{"compound": "TaCoNiAl5", "space_group": "Pmm2", "method": "r²SCAN+rVV10", "average volume per atom [Å³/atom]": 13.7}
{"compound": "lanthanum iridium nickel phosphide La2Ir3NiP4", "space_group": "P-4m2, tetragonal", "method": "DFT (r2SCAN)", "remark": "doubtful: the cell's symmetry or starting geometry may have kept it from a lower structure", "density of states N(E) averaged over approximately EF ± 0.2 eV [states/eV per atom]": 0.557}
{"compound": "Ge3SbO4F3", "space_group": "R3, rhombohedral", "method": "r²SCAN+rVV10", "average volume per atom [Å³/atom]": 15.7}
{"compound": "sodium cobalt selenide Na2CoSe2", "space_group": "Ibam, orthorhombic", "system": "moments aligned ↑↑↓", "method": "BEEF-vdW", "total magnetic moment per atom [μB/atom]": 0.20}
{"compound": "VSn3S6Se2", "space_group": "C2, monoclinic", "method": "DFT (PBEsol)", "density of states N(E) averaged over approximately EF ± 0.4 eV [states/eV per atom]": 0.380, "degree of spin polarisation around EF [%]": 45.14, "largest on-site spin moment [Bohr magnetons]": 0.803}
{"compound": "intermetallic Al4Ir3RhCo2", "space_group": "Amm2, orthorhombic", "method": "MACE-MPA-0 (machine-learned potential)", "compression modulus [GPa]": 208}
{"compound": "Sn2N3O10", "space_group": "Cm", "method": "DFT (PBEsol)", "average volume per atom [Å³/atom]": 14.0}
{"compound": "Ti2Fe2Rh2GaAl", "space_group": "P-4m2", "method": "DFT (PBEsol)", "lowest optical phonon frequency at Γ (imaginary shown as negative) [1/cm]": 148.3}
{"compound": "Zn2PN3", "space_group": "Cmc21, orthorhombic", "system": "[100] axis strained uniaxially by +1.2%", "method": "hybrid DFT (HSE06)", "electron band mass [mₑ]": 0.34}
{"compound": "Na2Cd2GeSn", "space_group": "P-6m2, hexagonal", "method": "PBEsol+SOC", "computed Eg [eV]": 0.00}
{"compound": "intermetallic U2Ru2Ga", "space_group": "P4/mbm, tetragonal", "method": "DFT (LDA)", "formation energy per atom [eV/atom]": -0.17}
{"compound": "HfSi6CGe6", "space_group": "Cm, monoclinic", "method": "DFT (r2SCAN)", "density of states N(E) averaged over approximately EF ± 0.4 eV [states/eV per atom]": 0.153}
{"compound": "zinc indium tin phosphide ZnIn2SnP4", "space_group": "Amm2, orthorhombic", "method": "PET-OMat-S (machine-learned potential)", "average volume per atom [Å³/atom]": 24.9}
{"compound": "Cu (copper)", "space_group": "Fm-3m, cubic", "experiment": "volume 11.81 Å³/atom (diffraction)", "method": "DFT (r2SCAN)", "average volume per atom [Å³/atom]": 11.5}
{"compound": "Ba2Mn2Rh2As3P", "space_group": "C2, monoclinic", "system": "pressure: 4.5 GPa", "method": "DFT (r2SCAN)", "average volume per atom [Å³/atom]": 19.4}
{"compound": "CdZn2HgTe4", "space_group": "I-4", "method": "DFT (PBEsol)", "average volume per atom [Å³/atom]": 31.0}
{"compound": "ZrSn2S4Se2", "space_group": "C2/m, monoclinic", "system": "under biaxial strain of -1.5% in the (001) plane", "method": "HSE06+D3", "average volume per atom [Å³/atom]": 23.9}
{"compound": "barium iridium oxide Ba2IrO4", "space_group": "I4/mmm, tetragonal", "experiment": "a = 4.03, c = 13.333 Å (K2NiF4-type layered perovskite, tetragonal)", "method": "DFT (r2SCAN)", "cell parameter a [angstrom]": 4.009, "cell parameter along the c axis [angstrom]": 13.36, "density [g/cm^3]": 8.210, "avg. NN distance rNN [angstrom]": 2.213, "smallest first-neighbour distance of barium [angstrom]": 2.679, "longest Ba bond length in the first coordination shell [angstrom]": 2.838}
{"compound": "H4CrO2I2", "space_group": "Pmna, orthorhombic", "system": "pressure: 2.5 GPa", "method": "hybrid DFT (HSE06)", "computed Eg [eV]": 2.69}
{"compound": "barium copper bismuth arsenide Ba2Cu2BiAs", "space_group": "P-6m2, hexagonal", "method": "DFT (PBEsol)", "density of states N(E) averaged over approximately EF ± 0.4 eV [states/eV per atom]": 0.246}
{"compound": "Al3N2As", "space_group": "I-4m2", "system": "+0.75% biaxial strain in the (001) plane", "method": "r²SCAN+D4", "remark": "doubtful: the gap is so narrow that the bands may be crossed or inverted", "computed Eg [eV]": 0.03}
{"compound": "intermetallic W2IrPtNi2", "space_group": "P4mm, tetragonal", "method": "hybrid DFT (HSE06)", "remark": "without LO-TO splitting", "top zone-centre optical mode [1/cm]": 256}
{"compound": "YAuOS", "space_group": "Cmme, orthorhombic", "system": "under biaxial strain of +1% in the (001) plane", "method": "DFT (r2SCAN)", "average volume per atom [Å³/atom]": 17.8}
{"compound": "intermetallic TaMn4Mo5", "space_group": "P4/mmm, tetragonal", "method": "DFT (r2SCAN)", "remark": "doubtful", "total magnetic moment per atom [μB/atom]": 0.56}
{"compound": "Cs4RbCuO2Se", "space_group": "P4/mmm, tetragonal", "method": "hybrid DFT (HSE06)", "computed Eg^dir [eV]": 2.048}
{"compound": "ordered Ge0.75Si0.25", "space_group": "P21/m, monoclinic", "method": "DFT (LDA)", "lowest optical phonon frequency at Γ (imaginary shown as negative) [1/cm]": 56.61}
{"compound": "TiPt2S2Se4", "space_group": "P-3m1, trigonal", "system": "under biaxial strain of +2% in the (0001) plane", "method": "r²SCAN+D3(BJ)", "strain component in the direction normal to (0001) [%]": -3.048}
{"compound": "intermetallic FeCu12In3", "space_group": "P4/mmm, tetragonal", "method": "DFT (r2SCAN)", "formation energy per atom [eV/atom]": 0.06}
{"compound": "Li2CAs2", "space_group": "I4/mmm, tetragonal", "method": "DFT (PBEsol)", "C11 [GPa]": 35.03, "C12 [GPa]": 10.23, "C13 [GPa]": 15.31, "C33 [GPa]": 16.11, "C44 [GPa]": -1.23}
{"compound": "cadmium osmium fluoride CdOsF6", "space_group": "R-3, rhombohedral", "method": "v2-sregTM", "degree of spin polarisation around EF [%]": -100, "largest on-site spin moment [Bohr magnetons]": 1.607}
{"compound": "intermetallic Cu3AgIn5", "space_group": "I-4m2, tetragonal", "method": "vdW-DF2", "remark": "doubtful: it includes the strain energy of another functional's geometry", "formation energy per atom [eV/atom]": 0.15}
{"compound": "Ta3PtS4Te4", "space_group": "R3m, rhombohedral", "method": "DFT (PBEsol)", "density of states N(E) averaged over approximately EF ± 0.4 eV [states/eV per atom]": 0.593}